Calculated properties

PBE+D3(BJ) run on BiSb3Te6 (space group No. 8), Ti dopant on a Sb site (site 2 of 3), 1 in 9 finished: lattice constant a = 7.416 Å, lattice constant b = 4.277 Å, lattice constant c = 20.04 Å, mean distance from the doped site to its 6 nearest neighbours = 2.838 Å, change in volume per atom = -1.459 %
PBEsol run on Li2BaSrF6 (space group P4/mmm), Cd substituting for Li, 12.5% Cd finished: lattice constant a = 3.955 Å, lattice constant c = 8.078 Å, mean distance from the doped site to its 6 nearest neighbours = 2.255 Å, change in volume per atom = 6.978 %
PBE run on HfZr3Au6In6 (space group I-42m) finished: lattice constant a = 6.093 Å, lattice constant c = 17.64 Å
r2SCAN run on ordered In0.25Ga0.75As (space group No. 156), P dopant on an As site (site 7 of 8), 1 in 24 finished: lattice constant a = 4.063 Å, lattice constant c = 26.91 Å, mean distance from the doped site to its 4 nearest neighbours = 2.410 Å, change in volume per atom = -0.503 %
LDA run on NbP (space group No. 109), W dopant on a Nb site, 1 in 18 finished: lattice constant a = 3.291 Å, lattice constant c = 11.22 Å, mean distance from the doped site to its 6 nearest neighbours = 2.477 Å, change in volume per atom = -0.545 %
PBE run on InGa3AlAs5 (space group No. 8) finished: lattice constant a = 21.46 Å, lattice constant b = 4.131 Å, lattice constant c = 5.839 Å, density = 4.838 g/cm³, mean distance to the nearest neighbour = 2.506 Å, β of the conventional cell = 105.8 °
PBEsol run on TiPO4 (space group No. 63), Ge dopant on a P site, 25% Ge finished: lattice constant a = 5.489 Å, lattice constant b = 8.045 Å, lattice constant c = 5.914 Å, mean distance from the doped site to its 4 nearest neighbours = 1.748 Å, change in volume per atom = 2.451 %
r2SCAN run on Al6P5N (space group No. 157), S dopant on a P site (site 1 of 2), 1 in 15 finished: lattice constant a = 6.477 Å, lattice constant c = 6.081 Å, mean distance from the doped site to its 4 nearest neighbours = 2.396 Å, change in volume per atom = -0.102 %
r2SCAN run on fluorite-type CoSi2 (space group Fm-3m), Zn substituting for Co, 1 in 8 finished: lattice constant a = 5.355 Å, mean distance from the doped site to its 8 nearest neighbours = 2.446 Å, change in volume per atom = 2.370 %
PBEsol run on Sn3N4 (space group No. 159), O dopant on a N site (site 4 of 4), 1 in 16 finished: lattice constant a = 9.113 Å, lattice constant c = 6.667 Å, mean distance from the doped site to its 3 nearest neighbours = 2.082 Å, change in volume per atom = 1.326 %
r2SCAN run on Ge3C2S2 (space group No. 143), Cl dopant on a S site (3-fold site), 1 in 8 finished: lattice constant a = 9.867 Å, lattice constant c = 3.305 Å, mean distance from the doped site to its 3 nearest neighbours = 2.583 Å, change in volume per atom = 2.054 %
PBEsol run on tetragonal WSi2 (space group No. 139), Sn dopant on a Si site, under +2% of biaxial strain in the (001) plane, 10% Sn finished: lattice constant a = 3.266 Å, lattice constant c = 7.933 Å, mean distance from the doped site to its 10 nearest neighbours = 2.728 Å, change in volume per atom = 2.092 %
PBEsol run on TiSb2 (space group No. 140) finished: lattice constant a = 6.638 Å, lattice constant c = 5.707 Å, density = 7.696 g/cm³, mean distance to the nearest neighbour = 2.865 Å, shortest distance between two atoms = 2.854 Å; vs expt.: a = 6.666, c = 5.817 Å (CuAl2 type)
PBEsol run on WMoCuAl5 (space group P4/mmm), Co substituting for W, 1 in 4 finished: lattice constant a = 3.755 Å, lattice constant c = 8.104 Å, mean distance from the doped site to its 12 nearest neighbours = 2.735 Å, change in volume per atom = -0.912 %
PBEsol run on orthorhombic BaCl2 (space group No. 62), Te dopant on a Cl site (12-fold site), 6.25% Te finished: lattice constant a = 7.693 Å, lattice constant b = 4.704 Å, lattice constant c = 9.736 Å, mean distance from the doped site to its 12 nearest neighbours = 3.611 Å, change in volume per atom = 3.448 %
PBE run on zinc-blende AlP (space group F-43m), Ga substituting for Al, 1 in 16 finished: lattice constant a = 5.506 Å, mean distance from the doped site to its 4 nearest neighbours = 2.390 Å, change in volume per atom = 0.005 %
PBE run on ordered W0.5Mo0.5 (space group No. 65) finished: lattice constant a = 3.170 Å, lattice constant b = 4.489 Å, lattice constant c = 13.45 Å, density = 14.57 g/cm³, mean distance to the nearest neighbour = 2.739 Å, shortest distance between two atoms = 2.733 Å
PBEsol run on β-Si3N4, O dopant on a N site (site 2 of 2), 3.12% O finished: lattice constant a = 7.617 Å, lattice constant c = 2.930 Å, mean distance from the doped site to its 3 nearest neighbours = 1.803 Å, change in volume per atom = 0.339 %
PBEsol run on Hf3TiC4 (space group P-1), Zr substituting for Hf (site 2 of 2), 1 in 12 finished: lattice constant a = 3.214 Å, lattice constant b = 5.557 Å, lattice constant c = 5.561 Å, mean distance from the doped site to its 6 nearest neighbours = 2.302 Å, change in volume per atom = 0.267 %
PBE run on NbAs (space group P-6m2), Ta substituting for Nb, 1 in 18 finished: lattice constant a = 3.421 Å, lattice constant c = 3.491 Å, mean distance from the doped site to its 6 nearest neighbours = 2.636 Å, change in volume per atom = -0.024 %
PBEsol run on ordered Mg0.5Cd0.5Te (space group No. 160), under +0.75% of biaxial strain in the (0001) plane ({111} on the underlying cubic axes) finished: lattice constant a = 4.613 Å, lattice constant c = 22.21 Å
PBE+D3(BJ) run on Hf3S5Se (space group No. 156) finished: lattice constant a = 3.618 Å, lattice constant c = 17.43 Å
PBE run on ordered Ga0.5Al0.5P (space group No. 1), Sn dopant on a Ga site (site 2 of 3), 1 in 6 finished: lattice constant a = 3.932 Å, lattice constant b = 6.413 Å, lattice constant c = 10.35 Å, mean distance from the doped site to its 4 nearest neighbours = 2.576 Å, change in volume per atom = 2.499 %
PBE run on TiTaNi4 (space group No. 216), Zr dopant on a Ti site, 1 in 4 finished: lattice constant a = 6.774 Å, mean distance from the doped site to its 16 nearest neighbours = 2.875 Å, change in volume per atom = 1.604 %
r2SCAN run on elpasolite Rb2NaCoF6 finished: lattice constant a = 8.377 Å, density = 4.145 g/cm³, mean distance to the nearest neighbour = 2.166 Å, shortest distance between two atoms = 1.923 Å; vs expt.: a = 8.42 Å (powder, X-ray diffraction)
PBEsol run on YFe2Si2 (space group I4/mmm), Pt substituting for Fe, 1 in 10 finished: lattice constant a = 3.932 Å, lattice constant c = 9.499 Å, mean distance from the doped site to its 4 nearest neighbours = 2.372 Å, change in volume per atom = 1.369 %
PBE run on ordered Sc0.75In0.25N (space group No. 12) finished: lattice constant a = 10.68 Å, lattice constant b = 3.239 Å, lattice constant c = 5.592 Å, density = 5.326 g/cm³, mean distance to the nearest neighbour = 2.244 Å, β of the conventional cell = 99.74 °
PBE run on ordered Ta0.5Nb0.5N (space group No. 187) finished: lattice constant a = 2.956 Å, lattice constant c = 5.783 Å
PBEsol run on Al3AsSb2 (space group No. 156), Ge dopant on a Sb site (site 2 of 2), 25% Ge finished: lattice constant a = 4.174 Å, lattice constant c = 10.38 Å, mean distance from the doped site to its 4 nearest neighbours = 2.521 Å, change in volume per atom = -3.296 %
r2SCAN run on Ca3AsBr3 (space group Pm-3m) finished: lattice constant a = 5.929 Å, density = 3.465 g/cm³, mean distance to the nearest neighbour = 2.964 Å, mean distance from Ca to its 6 nearest neighbours = 2.964 Å; vs expt.: a = 5.91 Å
rev-vdW-DF2 run on TaWSe4 (space group P-6m2), As substituting for Se (next to 3 W), under +0.5% of biaxial strain in the (0001) plane, 2.78% As finished: lattice constant a = 3.380 Å, lattice constant c = 12.81 Å, mean distance from the doped site to its 3 nearest neighbours = 2.561 Å, change in volume per atom = -0.773 %
PBEsol run on SnSi2CGe2 (space group No. 156), B dopant on a Si site (next to 1 C), under -2% of biaxial strain in the (0001) plane (on the ordered crystal's own axes), 5.56% B finished: lattice constant a = 3.716 Å, lattice constant c = 9.365 Å, mean distance from the doped site to its nearest neighbour = 1.625 Å, change in volume per atom = -0.358 %